Hf5Se6Te4, Br substituting for Te (site 3 of 4) in a sheet, 1 in 8 by HSE06 hybrid DFT → calculated largest Eg near the Fermi energy 0.596 eV, calculated E_gap (HOMO-LUMO) 0.000 eV
Fe4Bi3LaO12 (Pm, no. 6), neutral missing Bi atom (site 2 of 3), 40-atom simulation cell by HSE06 hybrid DFT → calculated largest Eg near the Fermi energy 1.057 eV, calculated E_gap (HOMO-LUMO) 0.000 eV, net magnetic moment of the simulation cell (spin only) 37 μ_B, max. atomic spin moment ms 4.109 μ_B
kesterite-type SnZnCu2S4 by TASK → calculated largest Eg near the Fermi energy 0.875 eV, calculated E_gap (HOMO-LUMO) 0.875 eV
PdPtTi2Ge2 (Pm, no. 6) by DFT (PBEsol) → calculated largest Eg near the Fermi energy 0.858 eV, calculated E_gap (HOMO-LUMO) 0.858 eV
Zn3Mg4O7 (R3, no. 146), neutral missing O atom (site 1 of 3), 28-atom simulation cell by r2SCAN meta-GGA → calculated largest Eg near the Fermi energy 2.920 eV, calculated E_gap (HOMO-LUMO) 2.920 eV
chalcopyrite CdSiAs2 by HSE06 hybrid DFT → calculated largest Eg near the Fermi energy 1.443 eV, calculated E_gap (HOMO-LUMO) 1.443 eV; vs lab value: band gap = 1.6 eV
Mn3Rb2O4 (P-1, no. 2), Fe at the Mn position (site 2 of 2), 1 out of 12 by HSE06 hybrid DFT (remark: not the ground state) → calculated largest Eg near the Fermi energy 1.397 eV, calculated E_gap (HOMO-LUMO) 1.397 eV, net magnetic moment of the simulation cell (spin only) 59 μ_B, max. atomic spin moment ms 4.263 μ_B
Sn2HfGeO8 (P-4m2, no. 115) by r2SCAN meta-GGA → calculated largest Eg near the Fermi energy 2.186 eV, calculated E_gap (HOMO-LUMO) 2.186 eV
ordered Mg0.5Zn0.5S (P-4m2, no. 115), As at the S position, 1 out of 16 by DFT (PBEsol) → calculated largest Eg near the Fermi energy 1.510 eV, calculated E_gap (HOMO-LUMO) 0.363 eV
HgGa2S2Se2 (P1), In substituting for Hg, 1 in 5 by r2SCAN meta-GGA → calculated largest Eg near the Fermi energy 1.548 eV, calculated E_gap (HOMO-LUMO) 0.000 eV
ordered Cd0.5Hg0.5S0.25Te0.75 (Cm, no. 8) by HSE06 hybrid DFT → calculated largest Eg near the Fermi energy 0.391 eV, calculated E_gap (HOMO-LUMO) 0.391 eV
CaSrSi (F-43m, no. 216) by HSE06 hybrid DFT → calculated largest Eg near the Fermi energy 0.937 eV, calculated E_gap (HOMO-LUMO) 0.937 eV